Calculated properties

Ni$_{2}$InSb (P2$_{1}$), at 9 GPa by MACE-MPA-0 (machine-learned potential) → V/N 15.5 Å^3/atom
RhNi5Al6 (P4/mmm) by MACE-MPA-0 (machine-learned potential) → V/N 12.3 Å^3/atom
NaSnN (P6$_{3}$mc) by DFT (LDA) → V/N 16.9 Å^3/atom [experiment: volume = 17.44 Å³/atom (220 K, diffraction)]
wurtzite carborundum, started as wurtzite by revPBE → V/N 10.7 Å^3/atom [experiment: volume = 10.34 Å³/atom (diffraction)]
GeSi$_{4}$ (R$\bar{3}$m), +1.5% uniaxial strain along [1-100] by DFT-PBE → V/N 21.2 Å^3/atom
GeSnN$_{2}$ (R$\bar{3}$m) by rVV10 → V/N 13.6 Å^3/atom
Ba$_{3}$Fe$_{4}$Ge$_{16}$ (I4/mmm) by DFT-PBE → V/N 20.2 Å^3/atom
Al$_{7}$P$_{6}$As (R3m) by DFT (LDA) → V/N 20.5 Å^3/atom